Simulation summary

AlAs (P4$_{2}$/mnm, tetragonal) | PET-MAD-S 1.6 (machine-learned potential) | mean lattice thermal conductivity at 300 K 33.43 W/(m K) | lattice thermal conductivity across the c axis at 300 K 28.20 W/(m K) | lattice thermal conductivity along the c axis at 300 K 43.90 W/(m K) | mean lattice thermal conductivity at 300 K with a single isotope of each element 33.43 W/(m K) [experimental value: AlAs (F-43m): thermal conductivity 84 W/(m K) (bulk, approximate value); AlAs (zincblende, F-43m): thermal conductivity 0.8 W/(cm K)]
In$_{2}$MnSnS$_{4}$ (I$\bar{4}$2m, tetragonal) | DFT (LDA) | magnetic moment 0.0 μB/atom
SbS (P$\bar{3}$m1, trigonal) | optPBE-vdW | calculated band gap 0.0 eV
Hg3ZnTe4 (Pm) | Stillinger-Weber (force field) | volume 32 Å³/atom
SrMgBiH (P4/nmm, tetragonal) | DFT-r2SCAN | formation energy -0.7 eV/atom
Co$_{2}$RhNi$_{3}$Mg$_{6}$ (Immm, orthorhombic), under biaxial strain of +2% in the (001) plane | DFT-PBEsol (remark: without LO-TO splitting) | highest zone-center phonon 330 cm-1
Ca$_{5}$VO$_{6}$ (C2/m, monoclinic), +2% strain applied along the [010] axis | MACE-MPA-0 (machine-learned potential) (remark: not the ground state; without LO-TO splitting) | highest zone-center phonon 430 cm-1
YAgSeS (P3m1, trigonal), superlattice, 3/3 stacking | DFT-PBEsol | formation energy -1.3 eV/atom
HfPtGe (P$\bar{6}$2m, hexagonal) | DFT-r2SCAN | density 14.60 g/cm³ | mean distance to the nearest neighbour 2.611 Å | lattice constant a 6.725 Å | lattice constant c 3.886 Å | shortest distance from Pt to another atom 2.507 Å
MoGaB$_{4}$ (P6/mmm, hexagonal) | DFT-PBEsol | bulk modulus 143 GPa
ordered Hg$_{0.5}$Cd$_{0.5}$Se$_{0.25}$Te$_{0.75}$ (Amm2, orthorhombic) | PET-OMat-S (machine-learned potential) | lowest optical phonon at the zone centre (negative if imaginary) 18.77 cm⁻¹ | mean lattice thermal conductivity at 300 K 1.017 W/(m K) | mean lattice thermal conductivity at 300 K with a single isotope of each element 1.020 W/(m K)
CrMn$_{2}$Pt (P4/mmm, tetragonal) | optB88-vdW (remark: doubtful) | density of states within about 0.2 eV of the Fermi level 0.978 states/eV per atom | mean Fermi velocity 3.279 10⁵ m/s | spin polarisation near the Fermi level -34.12 % | largest spin moment on one atom 2.389 μB
SrGa (C2/m, monoclinic) | WC | calculated band gap 0.0 eV
In2Al3As4Sb (R3m) | DFT-HSE06 | calculated band gap 1.1 eV
SrYZn$_{2}$Ga$_{2}$ (P$\bar{3}$m1, trigonal) | DFT (LDA) | volume 21 Å³/atom
SnHg$_{6}$S$_{3}$Te$_{4}$ (Cm, monoclinic) | PET-MAD-S 1.6 (machine-learned potential) | volume 31 Å³/atom
HfZrTiS6 (R3) | rVV10 | volume 22 Å³/atom
CuNbO$_{3}$ (C2/m, monoclinic), under biaxial strain of +1.5% in the (100) plane | DFT-r2SCAN (remark: without LO-TO splitting) | highest zone-center phonon 886 cm-1
Cd$_{2}$SiTe$_{4}$ (I$\bar{4}$2m, tetragonal) | DFT-PBEsol (remark: without LO-TO splitting) | highest zone-center phonon 359 cm-1
MgSc$_{2}$In (P4/mmm, tetragonal) | LAK | formation energy -0.3 eV/atom
YNi$_{2}$Si$_{2}$ (I4/mmm, tetragonal), under biaxial strain of +1% in the (110) plane | DFT-r2SCAN | strain normal to the (110) plane -0.861 %
K$_{2}$TeBr$_{6}$ (I4/m, tetragonal), keeping the Rb$_{2}$TeBr$_{6}$ lattice | GW (G₀W₀@r2SCAN) | calculated band gap 3.9 eV [experimental value: unstrained K2TeBr6 (P21/c): optical gap 2.17 eV (optical)]
ordered Mg$_{0.5}$Zn$_{0.5}$Se (P3m1, trigonal) | PBEsol on HSE06 bands with spin–orbit coupling | electron mobility at 300 K (mean over directions) 437.1 cm²/(V s) | electron mobility at 300 K (in the basal plane) 456.5 cm²/(V s) | electron mobility at 300 K (along c) 398.4 cm²/(V s) | hole mobility at 300 K (mean over directions) 32.14 cm²/(V s) | hole mobility at 300 K (in the basal plane) 38.86 cm²/(V s) | hole mobility at 300 K (along c) 18.71 cm²/(V s)
ordered Ge$_{0.125}$Si$_{0.875}$C (F$\bar{4}$3m, cubic) | mBJ | electron effective mass 0.33 m_e
SrSnO3 (R-3c) | DFT-r2SCAN | formation energy -2.5 eV/atom
MnFe3Au2C2 (Pm) | DFT-r2SCAN | density of states within about 0.4 eV of the Fermi level 0.551 states/eV per atom | spin polarisation near the Fermi level -57.84 % | highest zone-centre vibration of the computed cell 649.8 cm⁻¹ | largest spin moment on one atom 2.766 μB | energy of mixing from Mn2AuC and Fe2AuC in the R-3m structure 4.907 meV/atom
Hf$_{2}$TiSe$_{4}$S$_{2}$ (C2/m, monoclinic) | rev-vdW-DF2 (remark: doubtful: it includes the strain energy of another functional's geometry) | formation energy -1.4 eV/atom
Sc$_{2}$RuNi (P4/mmm, tetragonal) | vdW-DF3-opt2 | lowest optical phonon at the zone centre (negative if imaginary) 140.5 cm⁻¹
GaAt$_{3}$ (C2/m, monoclinic) | HSE06+D3(BJ) | volume 36 Å³/atom
ordered W$_{0.5}$Mo$_{0.5}$Se$_{2}$ (Cm, monoclinic), external pressure of 6 GPa | optPBE-vdW | calculated band gap 0.7 eV [experimental value: W0.5Mo0.5Se2 (monolayer, P63/mmc): optical gap 1.63 eV (monolayer, 12 K, photoluminescence)]
ordered Mg$_{0.5}$Cd$_{0.5}$In$_{2}$O$_{4}$ (F$\bar{4}$3m, cubic) | DFT-PBEsol | transverse speed of sound in a polycrystal 2.819 km/s | elastic Debye temperature 397.1 K
ZnO (F$\bar{4}$3m, cubic), under uniaxial strain of +2.4% in the [001] direction, other dimensions fixed | DFT-PBEsol | energy relative to the unstrained cell 3.279 meV/atom | uniaxial stress, positive in tension 3.989 GPa